First-principles data

Within G0W0 from r²SCAN, TlPbI3 (Cmcm) (on the r2SCAN+rVV10 structure) is found to have a theoretical direct band gap of 3.39 eV. In experiments on it, the band gap is 2.3 eV.
YCd4O(BO3)3 (Cm, no. 8) was studied in DFT (PBEsol), where its formation enthalpy equals -2.06 eV per atom.
rock-salt EuS (Fm-3m) was studied in BEEF-vdW, where its volume equals 26.3 Å^3/atom. Experiment gives EuS (Fm-3m) a volume of 26.58 Å³/atom (diffraction).
Within DFT (PBE), KPb2Cl5 (P21/c) (remark: it relaxed far from the starting structure) is found to have a B0 of 16 GPa.
Within r²SCAN+rVV10, P-phase NaNbO3 (Pbcm, no. 57) is found to have a formation enthalpy of -2.78 eV per atom. Experimentally, it has a formation enthalpy of -1287 kJ/mol (orthorhombic, 298 K).
Within HSE06 hybrid DFT, GdAl2 (Fd-3m, no. 227) is found to have an a of 7.906 Å. Experiment gives it a = 7.903 Å (MgCu2 type (C15), X-ray diffraction).
Within an optimally tuned hybrid with spin-orbit coupling, Ba2InSbSe5 (Cmc2_1, no. 36) (geometry optimized at the r²SCAN+rVV10 level) is found to have a theoretical band gap of 1.68 eV. In the lab, Ba2InSbSe5 (Cmc21) shows a band gap of 1.92 eV (powder).
Within r2SCAN meta-GGA, triclinic CuWO4 is found to have a B0 of 117 GPa. As measured, it has a bulk modulus of 139 GPa.
monoclinic SrAl2O4 was studied in DFT-LDA, where its formation enthalpy equals -3.37 eV per atom. In experiments on it, the formation enthalpy is -2338.9 kJ/mol (298 K).
Within RPBE, ErAG (Er3Al5O12) is found to have a formation enthalpy of -3.08 eV per atom.
Ni2Si (Pnma) was studied in r²SCAN+rVV10, where its B0 equals 222 GPa. When it is measured, the bulk modulus is 147 GPa (orthorhombic Pbnm, x-ray diffraction).
pyrite-type RhSe2 (Pa-3, no. 205) was studied in DFT (PBEsol), where its formation enthalpy equals -0.46 eV per atom.
bcc Cr was studied in vdW-DF2, where its sound velocity, longitudinal equals 6.71 km/s, its vT equals 3.99 km/s and its Debye characteristic temperature equals 562 K. When it is measured, the longitudinal speed of sound is 6.61 km/s (at 293 K), the transverse speed of sound is 4.03 km/s (isotropic) and the Debye temperature is 630 K (compiled low-temperature limit).
Within BEEF-vdW, Li2Pt3B (P4_332, no. 212) is found to have a formation enthalpy of -0.56 eV per atom.
Within OFR2, Pb5S2I6 (C2/m, no. 12) is found to have an a of 14.390 Å, a lattice parameter b of 4.420 Å, a length of lattice vector c of 14.624 Å and a unit-cell angle β of 98.23 deg. When it is measured, a = 14.338, b = 4.437, c = 14.552 Å (single crystal, single-crystal X-ray diffraction, on the paper's own axes).
Fe2P (P-62m) was studied in HSE06+D3, where its formation enthalpy equals -0.32 eV per atom. Experiment gives it a formation enthalpy of -160.3 kJ/mol (298 K, relative to white phosphorus).